DFT results

- LuHf20Ag3Sn12 [P-31m], no spin: r²SCAN cell volume per atom 21.2 Å³/atom
- orthorhombic Pb₇SiO₁₆ [Immm, no. 71]: r²SCAN cell volume per atom 13.2 Å³/atom
- orthorhombic La₄Ni₃Ir [Pmm2, no. 25]: LDA cell volume per atom 21.4 Å³/atom
- Ca2AgAl [Cmcm]: LDA cell volume per atom 23.6 Å³/atom
- Hf2SiC [P63/mmc], no spin: r²SCAN cell volume per atom 15.4 Å³/atom
- Mg3AuGa3 [C2/m]: r²SCAN cell volume per atom 18.9 Å³/atom
- orthorhombic ZnIn₂GeN₄ [Pmn2₁, no. 31]: r²SCAN cell volume per atom 13.4 Å³/atom
- cubic Zr₃SnO₈ [P4̄3m, no. 215]: r²SCAN cell volume per atom 11.2 Å³/atom
- cubic Ba₃SO₆ [Fm3̄m, no. 225]: r²SCAN cell volume per atom 14.7 Å³/atom
- rhombohedral Ni₃Si₄ [R3̄m, no. 166]: r²SCAN cell volume per atom 12.8 Å³/atom
- WMoO6 [Amm2]: HSE06 cell volume per atom 14.0 Å³/atom
- tetragonal Cd₄MnTe₅ [I4̄, no. 82]: r²SCAN+rVV10 cell volume per atom 33.9 Å³/atom
- Ruddlesden–Popper Sr₄Ru₃O₁₀ [Cmce, no. 64]: r²SCAN cell volume per atom 12.8 Å³/atom; vs observed: volume = 12.87 Å³/atom (diffraction)
- tetragonal Ta₈Mo [I4/mmm, no. 139]: r²SCAN cell volume per atom 17.7 Å³/atom
- orthorhombic Nb₃VC₄ [Cmmm, no. 65]: r²SCAN cell volume per atom 10.8 Å³/atom
- monoclinic Sc₃Bi₂Te [C2/m, no. 12]: r²SCAN+rVV10 cell volume per atom 26.2 Å³/atom
- fcc cobalt, no spin: r²SCAN+rVV10 cell volume per atom 9.8 Å³/atom; vs observed: Co (Fm-3m): volume = 11.13 Å³/atom (291 K, diffraction)
- monoclinic Be₂Ge₂AsP₃ [C2, no. 5]: r²SCAN cell volume per atom 18.0 Å³/atom
- orthorhombic Cu₈GeS₆ [Pmn2₁, no. 31]: HSE06 cell volume per atom 16.2 Å³/atom; vs observed: volume = 16.14 Å³/atom (diffraction)
- hexagonal NaAu₂Zn₃ [P6/mmm, no. 191]: r²SCAN cell volume per atom 18.4 Å³/atom
- orthorhombic Ca₂PdZn₂ [Immm, no. 71]: r²SCAN+rVV10 cell volume per atom 21.4 Å³/atom
- 2H-copper scandium oxide [P6₃/mmc, no. 194]: r²SCAN cell volume per atom 12.7 Å³/atom; vs observed: volume = 12.77 Å³/atom (100 K, diffraction)
- orthorhombic Sc₃Mn₄Ge₄ [Immm, no. 71]: r²SCAN cell volume per atom 17.1 Å³/atom
- V36Rh17PdC18 [P-6m2]: r²SCAN cell volume per atom 11.4 Å³/atom